YAl3O6 (space group #146) ([0001] axis strained uniaxially by +0.75%) was studied in DFT (PBEsol), where its low-frequency dielectric constant equals 14.0. Within EAM (force field), WAg5 (space group #155) (remark: without LO-TO splitting) is found to have a highest optical phonon frequency at Γ of 173 cm^-1. YAP (YAlO3) was studied in DFT (PBEsol), where its V/N equals 10.1 Å^3/atom. Measurements on YAlO3 (P63/mmc) find a volume of 12.34 Å³/atom (diffraction). TaIn3 (space group #139) was studied in PET-OMat-S (machine-learned potential), where its bulk modulus B equals 86 GPa. SrMnCoP2 (space group #119) was studied in DFT (PBEsol) (remark: without LO-TO splitting), where its highest optical phonon frequency at Γ equals 434 cm^-1. Within SevenNet-l3i5 (machine-learned potential), Zr2SiSb3 (space group P-4m2) is found to have an enthalpy of formation of -0.58 eV atom⁻¹. Ca2PtRh3 (space group #166) was studied in DFT (PBEsol), where its lowest Γ-point phonon frequency excluding acoustic modes (imaginary reported as negative) equals 90.57 cm^-1, its phonon resistivity ρph perpendicular to c at T = 300 K equals 28.40 uOhm cm, its phonon resistivity ρph parallel to c at T = 300 K equals 21.16 uOhm cm, its electron-phonon coupling strength λ equals 0.484 and its electron mean free path at 300 K equals 6.484 nm. ordered Sr0.25Ca0.75Te0.5S0.5 (space group #65) was studied in r2SCAN+D3(BJ)-ATM, where its electron effective mass equals 0.35 m0. ordered Sc0.6In0.4N (space group #139) was studied in PET-OMAD-S (machine-learned potential), where its bulk modulus B equals 187 GPa. Ca2ZnO3 (space group #11) was studied in rigid-ion Morse (force field), where its lowest Γ-point phonon frequency excluding acoustic modes (imaginary reported as negative) equals 75.39 cm^-1. Within r2SCAN meta-GGA, Ni3S (space group #63) (under biaxial strain of +4.5% in the (001) plane) is found to have a V/N of 11.6 Å^3/atom. Within r2SCAN meta-GGA, Fe6Al3VSi2 (space group #65) ([001] axis strained uniaxially by -0.8%) is found to have a V/N of 10.9 Å^3/atom.